Computed values

Compound	Symmetry	Case	Functional	Remark	Result	expt.
rock-salt GeTe	-	-	PET-OMAD-S (machine-learned potential)	-	Debye temperature (elastic) 247.2 K	GeTe (trigonal, distorted NaCl, R3m): Debye temperature = 205 K (calorimetric, 3-D Debye fit to heat capacity, 50 K to room temperature)
B2 CoAl	Pm-3m	+2.25% strain along the [001] axis, no transverse cell relaxation	PET-MAD-S 1.6 (machine-learned potential)	without LO-TO splitting	top zone-centre optical mode 341 cm-1	-
Ta2ZrN3	P-6m2	-	PET-OMat-S (machine-learned potential)	-	formation enthalpy -1.07 eV/atom	-
VSiC2	P3m1	-	PBEsol	-	formation enthalpy 0.03 eV/atom	-
stannite Cu2MnSnS4	I-42m	-	MS2	-	maximum local spin moment 4.180 μ_B	ordered moment = 4.28 μB (for Mn, at 2 K, by neutron diffraction, on a single crystal)
ordered LiIn0.75Ga0.25Se2	R3m	(0001) in-plane biaxial strain of +0.5%	PBE	-	ε_⊥ (normal to the (0001) plane) -0.354 %	-
cubic LaCoO3	-	-	rSCAN	-	density of states within about 0.2 eV of the Fermi energy 0.833 states/eV per atom; spin polarisation near the Fermi level -80.80 %	-
ordered MgSn0.5Ge0.5O3	R3	-	PBE	-	hole conductivity effective mass (directional harmonic mean) 1.945 m₀	-
HfV2O7	Pa-3	-	PET-OMat-S (machine-learned potential)	-	volume 18.1 Å3/atom	volume = 16.77 Å³/atom (diffraction)
Hg2AsBr	P3m1	-	PBEsol	-	density of states within about 0.2 eV of the Fermi energy 0.277 states/eV per atom; mean Fermi speed 6.766 10⁵ m/s	-
NbRuCo2	P4/mmm	-	PBE	-	basal-plane ρλ 7.144 10⁻¹⁶ Ω m²; c-axis resistivity–mean free path product 6.229 10⁻¹⁶ Ω m²	-
SnGe3O8	P3m1	on the lattice of SnSi3O8	PBE	-	average nearest-neighbor distance 1.667 Å; ⟨d_NN⟩ (Ge site, 4-fold coordination) 1.661 Å	-
ordered Sr0.5Ca0.5HfO3	Fm-3m	-	PBEsol	-	cell length a 8.159 Å; mass density 7.102 g/cc; average nearest-neighbor distance 2.209 Å	-
ordered Sn0.5Si2Ge1.5C	Cm	uniaxial strain ∥ [001]: -2%	PBEsol	-	cell length a 12.09 Å; unit-cell parameter b 3.669 Å; unit-cell edge length c 8.696 Å; mass density 4.623 g/cc; average nearest-neighbor distance 2.055 Å; shortest Si–X distance (X in the first shell) 1.864 Å	-
Co2AgCu	P2/m	(001) in-plane biaxial strain of +1.5%	PET-OMat-S (machine-learned potential)	-	volume 13.2 Å3/atom	-
Mo3ReS8	Pmm2	(010) in-plane biaxial strain of -2%	PBE+D3(BJ)	-	density of states within about 0.4 eV of the Fermi energy 0.226 states/eV per atom; strain-induced change in total energy 10.89 meV atom⁻¹; direction-averaged in-plane stress σ_ip (positive for tension) -5.107 GPa	-
Er2CoSi2	C2/m	-	PBE	-	cell length a 10.31 Å; unit-cell parameter b 4.107 Å; unit-cell edge length c 9.903 Å; lattice parameter β (conventional cell) 119.1 degrees	a = 10.285, b = 4.114, c = 9.884 Å (X-ray diffraction, on the paper's own axes)
ordered Hf0.25Ti0.25Zr0.5O2	P-42m	uniaxial strain ∥ [001]: -2%	LDA	-	strain-induced change in total energy 4.836 meV atom⁻¹; applied uniaxial stress (σ > 0 for tension) -7.489 GPa	-
Ge2SSe	Pmn21	-	LDA	-	hole conductivity effective mass (directional harmonic mean) 0.351 m₀	-
AgNiAsCl	R3m	(0001) in-plane biaxial strain of +1.5%	PET-MAD-S 1.6 (machine-learned potential)	-	volume 18.5 Å3/atom	-
ordered Ge0.625Si0.375	Amm2	under 5 GPa	SCAN	-	volume 20.4 Å3/atom	-
Ba2CaTi3O9	P4/mmm	(001) in-plane biaxial strain of +1%	rigid-ion Morse (force field)	-	volume 12.5 Å3/atom	-
ordered MoS1.5Te0.5	P3m1	(0001) in-plane biaxial strain of -4.5%	vdW-DF2	-	hole conductivity effective mass (directional harmonic mean) 0.882 m₀	-
Si4C3Ge	Amm2	+2.4% uniaxial strain along [010]	SevenNet-0 (machine-learned potential)	-	strain-induced change in total energy 3.854 meV atom⁻¹; applied uniaxial stress (σ > 0 for tension) 4.028 GPa	-